DFT results

Calculations on Cr2MoN4V (space group P3m1) (ε_biax = +2.4% in the (0001) plane) with DFT (PBEsol) (remark: without LO-TO splitting) yield a highest zone-center phonon frequency of 622 cm⁻¹.

With WC, we obtain for CaGa2Ru (space group P4/mmm) a volume of 17.5 Å³ per atom.

With DFT (r2SCAN), we obtain for AuMgPd (space group I4mm) a density of 11.05 g/cm³, a mean distance to the nearest neighbour of 2.732 Å, a lattice constant a of 3.272 Å, a lattice constant c of 9.203 Å and a mean distance from the Mg site to its 12 nearest neighbours of 2.896 Å.

With hybrid DFT (HSE06), we obtain for TiPtZn (space group P4mm) a density of states within about 0.2 eV of the Fermi level of 0.585 states/eV per atom.

With r²SCAN+D3(BJ), we obtain for AlLa2Si2 (space group Immm) a volume of 23.2 Å³ per atom.

With DFT (r2SCAN), we obtain for GaSSbSe3 (space group P1) a formation energy of -0.34 eV per atom.

Calculations on AlBeGaTe4 (space group I-4) (ε_biax = +0.8% in the (001) plane) with hybrid DFT (HSE06) yield a strain normal to the (001) plane of -0.652 %.

With PET-OMat-S (machine-learned potential), we obtain for Cu4InLa (space group F-43m) (+2% biaxial (001) strain at constant perpendicular cell length) a lowest optical phonon at the zone centre (negative if imaginary) of 90.13 cm⁻¹.

Calculations on Al4As4GaInP2 (space group Cm) (+3% biaxial (100) strain at constant perpendicular cell length) with r²SCAN+D3(BJ)-ATM yield a mean electronic relative permittivity of 9.144 and a long-wavelength refractive index (mean over directions) of 3.024.

When CO2 (Pa-3) at ambient pressure is measured, the volume is 14.82 Å³/atom (150 K, diffraction). Calculations on carbon dioxide-I (at 6 GPa) with PET-OMAD-S+D3(BJ) (machine-learned potential) yield a volume of 10.8 Å³ per atom.

With HISS, we obtain for B20 cobalt monosilicide (space group P213) (ε = +3% along [111], all other strain components zero) an energy relative to the unstrained cell of 11.34 meV/atom and a uniaxial stress, positive in tension of 11.86 GPa.

With MACE-MPA-0 (machine-learned potential), we obtain for Al5CoY (space group P4/mmm) (uniaxial [100] strain of +2%) a volume of 17.4 Å³ per atom.

With PET-MAD-S 1.6 (machine-learned potential), we obtain for AlAs6In6Sb (space group R3m) (at 2 GPa) (remark: without LO-TO splitting) a highest zone-center phonon frequency of 377 cm⁻¹.

Calculations on HgPt3Al8 (space group Pm-3m) with DFT (PBEsol) (remark: without LO-TO splitting) yield a highest zone-center phonon frequency of 332 cm⁻¹.

Calculations on α-silver aluminate (ε = -2.25% along [1-100], all other strain components zero) with SOGGA11-X yield a theoretical smallest direct gap of 6.239 eV.

With DFT (r2SCAN), we obtain for C2Ge2Nb3Ti (space group P3m1) a resistivity at 300 K of 37.0 μΩ cm.

Calculations on ordered Ta5Mo0.5W0.5 (space group C2/m) with PET-MAD-S 1.6 (machine-learned potential) yield a bulk modulus of 149 GPa.

Calculations on CdCu2SeSiTe3 (space group Cm) (uniaxial [100] strain of -1%) with r²SCAN+SOC yield an energy relative to the unstrained cell of 0.544 meV/atom and a uniaxial stress, positive in tension of -0.656 GPa.

Calculations on Ag2AlSr (space group R3m) with MACE-MPA-0 (machine-learned potential) yield a lowest optical phonon at the zone centre (negative if imaginary) of 64.05 cm⁻¹.

With DFT (r2SCAN), we obtain for As2Cu3W (space group P-4m2) (lattice parameters set to CrCu3As2 values) (remark: without LO-TO splitting) a highest zone-center phonon frequency of 269 cm⁻¹.

Calculations on B6Hf2Ti (space group P6/mmm) (lattice parameters set to ScHf2B6 values) with DFT (PBEsol) yield a density of states within about 0.2 eV of the Fermi level of 0.121 states/eV per atom.

With DFT (PBEsol), we obtain for GeSiTi2Zr2 (space group Imma) a density of states within about 0.4 eV of the Fermi level of 0.826 states/eV per atom, a shear modulus (Hill average) of 60.66 GPa, a Young's modulus (Hill average) of 159.0 GPa, a highest zone-centre vibration of the computed cell of 352.3 cm⁻¹, an energy of mixing from ZrTiSi and ZrTiGe in the P4/nmm structure of 0.540 meV/atom and a Poisson's ratio (Hill average) of 0.310.

Calculations on CuGaHg2STe3 (space group Cm) (ε_biax = +3.6% in the (001) plane) with DFT (PBEsol) (remark: without LO-TO splitting) yield a highest zone-center phonon frequency of 274 cm⁻¹.

Calculations on GeN2Na2 (space group I4/mmm) with GAM yield a lowest optical phonon at the zone centre (negative if imaginary) of 103.0 cm⁻¹.

With DFT (r2SCAN), we obtain for C4GePb2Si2Sn (space group P1) (uniaxial [001] strain of +0.5%) a lowest optical phonon at the zone centre (negative if imaginary) of 88.79 cm⁻¹.

With rVV10, we obtain for InSbSeTe2 (space group C2/m) (uniaxial [010] strain of +2%) a lattice constant a of 19.79 Å, a lattice constant b of 4.348 Å, a lattice constant c of 7.414 Å, a density of 5.986 g/cm³, a mean distance to the nearest neighbour of 2.905 Å and a shortest distance from Se to its first shell of neighbours of 2.843 Å.

With GAM, we obtain for Al4PAs2Sb (space group P-42m) (+2.4% uniaxial strain along [110], other dimensions held) a theoretical band gap of 0.85 eV.

With hybrid DFT (HSE06), we obtain for BaTiF6 (space group Cmme) (remark: without LO-TO splitting) a highest zone-center phonon frequency of 587 cm⁻¹.

Calculations on ordered Ti0.5Hf0.5O2 (space group I41/a) (lattice parameters set to TiGeO4 values) with DFT (r2SCAN) (remark: without LO-TO splitting) yield a highest zone-center phonon frequency of 878 cm⁻¹.

Calculations on B2PSb (space group P-4m2) (under +2.25% shear between [110] and [001]) with DFT-LDA yield an energy relative to the unstrained cell of 2.984 meV/atom and a shear stress of 3.001 GPa.

With HSE06+D3, we obtain for HRhS2 (space group Pmn21) (ε_biax = +2% in the (010) plane) a theoretical smallest direct gap of 1.673 eV, an energy relative to the unstrained cell of 7.375 meV/atom and a mean in-plane stress, positive in tension of 3.744 GPa.

Calculations on O5RbSr2Ta (space group Immm) with optB88-vdW (remark: doubtful) yield a hole mass (harmonic mean over directions) of 2.646 m_e.